Computed values

compound & space group & case & theory & remark & result & experiment \\
\hline
zinc zirconate (ZnZrO$_{3}$) & No. 161 & - & rigid-ion Morse (force field) & - & stiffness matrix element C44 111.5 GPa; ν (Hill average) 0.268; longitudinal sound speed in the polycrystalline material 7.281 km s⁻¹; S-wave velocity of the polycrystalline material 4.098 km s⁻¹; θ$_{D}$^el 600.7 K & - \\
wurtzite indium mononitride & No. 186 & - & GFN1-xTB (tight binding) & - & stiffness matrix element C44 22.86 GPa; ν (Hill average) 0.335; Vickers hardness H$_{V}$ from an empirical formula 4.313 GPa; longitudinal sound speed in the polycrystalline material 4.326 km s⁻¹; S-wave velocity of the polycrystalline material 2.156 km s⁻¹; θ$_{D}$^el 277.9 K & Vickers hardness = 11.2 GPa, Debye temperature = 660 K (wurtzite, calorimetric, calorimetry); InN (P63mc): C44 = 55 GPa (film, grazing-incidence inelastic x-ray scattering) \\
KMgBi & No. 129 & - & PET-OMat-S (machine-learned potential) & - & stiffness matrix element C44 9.85 GPa; ν (Hill average) 0.241; longitudinal sound speed in the polycrystalline material 2.836 km s⁻¹; S-wave velocity of the polycrystalline material 1.655 km s⁻¹; θ$_{D}$^el 167.5 K & Debye temperature = 212 K (single crystal, calorimetric, T^3 term of heat capacity) \\
Ta$_{2}$ZrN$_{3}$ & No. 187 & - & PET-OMat-S (machine-learned potential) & - & stiffness matrix element C44 145.5 GPa; ν (Hill average) 0.299; longitudinal sound speed in the polycrystalline material 6.104 km s⁻¹; S-wave velocity of the polycrystalline material 3.269 km s⁻¹; θ$_{D}$^el 482.1 K & - \\
Mn$_{2}$Fe$_{3}$PtNi$_{4}$ & No. 99 & - & MACE-MPA-0 (machine-learned potential) & - & stiffness matrix element C44 114.1 GPa; ν (Hill average) 0.292; longitudinal sound speed in the polycrystalline material 5.017 km s⁻¹; S-wave velocity of the polycrystalline material 2.719 km s⁻¹; θ$_{D}$^el 390.6 K & - \\
Ru$_{2}$Ir$_{2}$Cu$_{3}$Al$_{7}$ & No. 99 & - & PET-OMAD-S (machine-learned potential) & - & stiffness matrix element C44 102.2 GPa & - \\
4H-germanium & - & started as P63/mmc & GGA-PBE & - & stiffness matrix element C44 36.37 GPa; ν (Hill average) 0.216; Vickers hardness H$_{V}$ from an empirical formula 6.378 GPa; longitudinal sound speed in the polycrystalline material 4.814 km s⁻¹; S-wave velocity of the polycrystalline material 2.898 km s⁻¹; θ$_{D}$^el 330.9 K & Ge (Fd-3m): Poisson's ratio = 0.273 (300 K), longitudinal speed of sound = 5.18 km/s (293 K), transverse speed of sound = 3.1 km/s (293 K), Debye temperature = 373 K (calorimetric); Ge (diamond, Fd-3m): Vickers hardness = 780 kgf/mm² \\
Na$_{2}$GaBC$_{2}$ & No. 187 & - & SevenNet-0 (machine-learned potential) & - & stiffness matrix element C44 30.55 GPa & - \\
Ge3C & P3m1 & - & PET-OMAD-S (machine-learned potential) & - & stiffness matrix element C44 16.26 GPa & - \\
ordered MgS$_{0.6}$Se$_{0.4}$ & No. 160 & - & MACE-MPA-0 (machine-learned potential) & - & stiffness matrix element C44 16.39 GPa & - \\
ordered Ge$_{0.75}$Si$_{0.25}$ & No. 115 & - & PET-OMAD-S (machine-learned potential) & - & stiffness matrix element C44 53.04 GPa; ν (Hill average) 0.247; Vickers hardness H$_{V}$ from an empirical formula 6.450 GPa; longitudinal sound speed in the polycrystalline material 5.226 km s⁻¹; S-wave velocity of the polycrystalline material 3.031 km s⁻¹; θ$_{D}$^el 357.6 K & - \\
In$_{6}$PAs$_{2}$Sb$_{3}$ & No. 156 & - & PET-OMat-S (machine-learned potential) & - & stiffness matrix element C44 18.62 GPa; ν (Hill average) 0.296; Vickers hardness H$_{V}$ from an empirical formula 3.007 GPa; longitudinal sound speed in the polycrystalline material 3.612 km s⁻¹; S-wave velocity of the polycrystalline material 1.945 km s⁻¹; θ$_{D}$^el 202.7 K & - \\
PtIrSi & No. 216 & - & PET-OMat-S (machine-learned potential) & - & stiffness matrix element C44 50.17 GPa; ν (Hill average) 0.333; longitudinal sound speed in the polycrystalline material 4.727 km s⁻¹; S-wave velocity of the polycrystalline material 2.367 km s⁻¹; θ$_{D}$^el 318.5 K & - \\
MgCd2CoO4 & P3m1 & - & MACE-MPA-0 (machine-learned potential) & not the ground state & stiffness matrix element C44 18.47 GPa & - \\
β′-AgZn & Pm-3m & - & GGA-PBEsol & - & stiffness matrix element C44 66.56 GPa; ν (Hill average) 0.399 & C44 = 54.8 GPa (ultrasonic pulse-echo data of Matsuo 1980) \\
InW3 & Fm-3m & - & GGA-PBEsol & - & stiffness matrix element C44 138.5 GPa; ν (Hill average) 0.412 & - \\